How well do first-principles methods describe CaCu5-type ThIr5?

Lattice constant a. Calculations give 5.297 Å with r2SCAN meta-GGA and 5.272 Å with DFT (PBEsol). In the lab it is 5.315 Å (diffraction), 5.332 Å (diffraction) and 5.335 Å (diffraction).

Band gap. Calculations give 0.00 eV with DFT (PBEsol), 0.00 eV with DFT (PBE), 0.00 eV with r2SCAN meta-GGA, 0.00 eV with r²SCAN+rVV10, 0.00 eV with WC, 0.00 eV with DFT-LDA, 0.00 eV with optB86b-vdW and 0.00 eV with r²SCAN+SOC. Experiment gives 0 eV (D2_d, a metal, no gap).

Lattice constant c. Calculations give 4.321 Å with DFT (PBEsol) and 4.349 Å with r2SCAN meta-GGA. Measurements give 4.288 Å (CaZn5 type).

Volume. Calculations give 17.92 Å³/atom with PET-OMat-S (machine-learned potential), 17.9 Å³/atom with DFT (PBE), 17.45 Å³/atom with r²SCAN+rVV10, 17.62 Å³/atom with r²SCAN+SOC, 17.62 Å³/atom with r2SCAN meta-GGA, 17.98 Å³/atom with MACE-MPA-0 (machine-learned potential) and 17.33 Å³/atom with DFT (PBEsol). Experiment gives 17.51 Å³/atom (diffraction), 17.48 Å³/atom (diffraction) and 17.61 Å³/atom (diffraction).